{"compound": "triclinic ordered ZnSi0.25Ge0.75N2", "space_group": "P1, #1", "system": "+2.4% uniaxial deformation along [010]", "method": "PBE0@PBE", "calculated band gap [eV]": 4.06}
{"compound": "CdZnTe2", "space_group": "P3m1", "system": "+3% biaxial strain in the (0001) plane", "method": "LDA", "calculated band gap [eV]": 0.72}
{"compound": "monoclinic Ti3NbO8", "space_group": "C2/m, #12", "system": "(001) biaxial strain, ε = -2%", "method": "GFN1-xTB (tight binding)", "calculated band gap [eV]": 0.00}
{"compound": "trigonal Al3P2As", "space_group": "P3m1, #156", "method": "GW (G₀W₀@PBE)", "calculated band gap [eV]": 2.01}
{"compound": "trigonal K4SbVO6", "space_group": "P3, #143", "method": "PBE", "calculated band gap [eV]": 1.80}
{"compound": "tetragonal Ti2SnPb3O9", "space_group": "P4/mmm, #123", "method": "HSE06", "calculated band gap [eV]": 2.90}
{"compound": "hexagonal InTe", "space_group": "P63/mmc, #194", "system": "-3.6% (0001) biaxial strain, out-of-plane dimension fixed", "method": "PBEsol+D3", "calculated band gap [eV]": 0.22, "lab value": "InTe (P63/mmc): band gap = 2.1 eV (film, 1 layer, scanning tunnelling spectroscopy)"}
{"compound": "rhombohedral ordered GeTe0.25Se0.75", "space_group": "R3m, #160", "method": "rSCAN", "remark": "doubtful: the k-points may have missed a band edge, or a crossing of bands", "calculated band gap [eV]": 0.21}
{"compound": "orthorhombic CdB2CGe", "space_group": "Ima2, #46", "system": "pressurized to 9 GPa", "method": "TPSS", "calculated band gap [eV]": 0.00}
{"compound": "tetragonal Sc2YN3", "space_group": "I4/mmm, #139", "system": "(001) biaxial strain, ε = +2.4%", "method": "LAK", "calculated band gap [eV]": 0.62}
{"compound": "CsNiCl3-type CdCsBr3", "system": "sheared by +3.6% between the [11-20] and [1-100] axes", "method": "revPBE", "calculated band gap [eV]": 3.03, "lab value": "unstrained CdCsBr3 (P63/mmc): optical gap = 4.1 eV (experimental value quoted from earlier work)"}
{"compound": "In5Te3S2", "space_group": "I4/mmm", "system": "-4.5% uniaxial strain along [100]", "method": "PBEsol", "calculated band gap [eV]": 0.00}
{"compound": "AgP2BiTe6", "system": "freestanding sheet", "method": "r²SCAN", "calculated band gap [eV]": 0.97}
{"compound": "tetragonal SnTiBa2Se6", "space_group": "P4/mmm, #123", "method": "r²SCAN", "calculated band gap [eV]": 0.00}
{"compound": "rhombohedral CdI2", "space_group": "R-3m, #166", "method": "PBE0", "calculated band gap [eV]": 3.82, "lab value": "CdI2 (phase not stated): band gap = 3.5 eV"}
{"compound": "tetragonal Ti4LaCa2NaO12", "space_group": "P-42m, #111", "method": "PBE0", "calculated band gap [eV]": 4.09}